Computed values

BaVS3 [Cmc21], (010) surface, 11.4 Å film; HSEsol; calculated band gap 0.00 eV
RhNiP [P$\bar{6}$2m, #189], (10$\bar{1}$0)-oriented surface, 15.3 Å film; hybrid DFT (HSE06); calculated band gap 0.00 eV
Mg$_{3}$S$_{2}$Se [Cc, #9], (010)-oriented surface, 12.2 Å film; hybrid DFT (HSE06); calculated band gap 4.00 eV
ordered Mg$_{0.75}$Cd$_{1.25}$Si [P$\bar{4}$3m, #215]; HSEsol; calculated band gap 0.00 eV
Ga$_{2}$AlPAs$_{2}$ [Imm2, #44], (010)-oriented surface, 5.9 Å film; HSE06@PBE; calculated band gap 0.94 eV
In$_{3}$GaAl$_{8}$As$_{12}$ [Cm, #8]; DFT (r2SCAN); calculated band gap 1.71 eV
Nb$_{2}$V$_{2}$C$_{3}$ [C2/m, #12]; HSE03; calculated band gap 0.00 eV
Hf$_{3}$Zr$_{3}$AuSb$_{2}$ [P$\bar{6}$2m, #189], (10$\bar{1}$0)-oriented surface, 20.0 Å film; DFT (r2SCAN); calculated band gap 0.00 eV
Fe6Co2N [I4/mmm], (101) surface, 4.1 Å film; DFT (r2SCAN); calculated band gap 0.00 eV
Sn$_{3}$CuO$_{4}$ [Amm2, #38]; r2SCAN+SOC; calculated band gap 0.00 eV
Zr3Nb3Au2 [R32]; hybrid DFT (HSE06); calculated band gap 0.00 eV
MgHfNiZn [F$\bar{4}$3m, #216], (110)-oriented surface, 6.7 Å film; DFT (PBEsol); calculated band gap 0.00 eV
ordered Cs$_{0.5}$Rb$_{0.5}$BiS$_{2}$ [C2, #5], (100)-oriented surface, 15.7 Å film; hybrid DFT (HSE06); calculated band gap 2.51 eV
YIr$_{4}$Ga$_{6}$, slab cut parallel to the (001) plane, about 9 Å thick (on the ordered crystal's own axes); vdW-DF2; calculated band gap 0.00 eV
ordered In$_{0.6}$Ga$_{0.4}$P$_{0.4}$As$_{0.6}$ [Cm, #8]; hybrid DFT (HSE06); calculated band gap 0.62 eV
Zr$_{3}$Ta$_{2}$C$_{5}$ [C2/m, #12], (100)-oriented surface, 4.7 Å film; DFT (r2SCAN); calculated band gap 0.00 eV
FeCu$_{4}$Se$_{2}$S$_{2}$ [Fmm2, #42]; hybrid DFT (HSE06); calculated band gap 0.00 eV
Fe$_{3}$B [Pnma, #62]; hybrid DFT (HSE06); calculated band gap 0.00 eV
Be$_{4}$SbAsN$_{6}$ [Cm, #8]; DFT (PBEsol); calculated band gap 2.46 eV
Al2O3 [P21/c], (010) surface, 18.0 Å film; hybrid DFT (HSE06); calculated band gap 4.87 eV [observed: bulk Al2O3 (R-3c): band gap 8.8 eV]
Fe$_{4}$Pd$_{3}$Ni [C2/m, #12], (010)-oriented surface, 5.4 Å film; hybrid DFT (HSE06); calculated band gap 0.00 eV
IrNi2 [I4/mmm], (001) surface, 20.6 Å film; HSE12; calculated band gap 0.00 eV
Ga$_{6}$NP$_{3}$As$_{2}$ [Pm, #6]; MN12-SX; calculated band gap 0.24 eV
FeCo4Al3 [P4/mmm], (110) surface, 10.0 Å film; DFT (PBEsol); calculated band gap 0.00 eV